Simulation summary

Experimentally, Sr2CaWO6 (P21/c) has a band gap of 3.6 eV (powder, diffuse reflectance).
Q: What does r2SCAN-L give for Sr2CaWO6 in C2/m?
A: The calculated band gap is 3.15 eV.

Q: What does r2SCAN+rVV10 give for monoclinic Nb6Cr in C2/m (+1% uniaxial strain along [100])?
A: The calculated band gap is 0.00 eV.

Task: estimate the HSE06 result for trigonal YZr2N3 in P-3m1.
Answer: calculated band gap 0.00 eV

Q: What does HSE06 give for tetragonal ordered Sn0.75Ge0.25O2 in P-4m2 (-2% biaxial strain in the (110) plane)?
A: The calculated band gap is 3.00 eV.

Q: What does TASK give for monoclinic Cd2SnSeS3 in Cm?
A: The calculated band gap is 2.75 eV.

In experiments on WO3 (P21/c), the band gap is 2.76 eV.
Task: estimate the HSE06 result for γ-tungsten trioxide (remark: doubtful: this method may have relaxed the cell to another structure than the given one).
Answer: calculated band gap 2.86 eV

Task: estimate the SOGGA result for Mg5ZrPd3Zn3 in Imm2.
Answer: calculated band gap 0.00 eV

Experiment gives As2S3 (amorphous) an optical gap of 2.32 eV (298 K, Tauc gap).
Task: estimate the evGW@r2SCAN result for orthorhombic arsenic trisulfide (As2S3) in Pnma.
Answer: calculated band gap 1.93 eV

Experimentally, unstrained W0.5Mo0.5S2 (alloy, P63/mmc) has a band gap of 1.4 eV (photoluminescence at ambient conditions).
Q: What does rev-vdW-DF2 give for hexagonal ordered W0.5Mo0.5S2 in P-6m2 (+4.5% biaxial strain in the (0001) plane)?
A: The calculated band gap is 0.18 eV.

Q: What does DD-RSH-CAM give for trigonal barium phosphide (Ba3P2) in P-3m1?
A: The calculated band gap is 1.05 eV.

Task: estimate the r2SCAN+D3(BJ)-ATM result for orthorhombic ordered Cs0.2Rb0.8I in Immm.
Answer: calculated band gap 4.48 eV

Task: estimate the r2SCAN result for CsLiCdSe2 in I-4m2.
Answer: calculated band gap 2.22 eV